MnNiSi4 in P4/mmm, No. 123 by MACE-MPA-0 (machine-learned potential) -> bulk modulus B_0 161 GPa
plutonium monotelluride in Pm-3m, No. 221 by BLYP -> bulk modulus B_0 45 GPa; vs lab value: PuTe (Fm-3m): bulk modulus 34 GPa (high-pressure X-ray diffraction)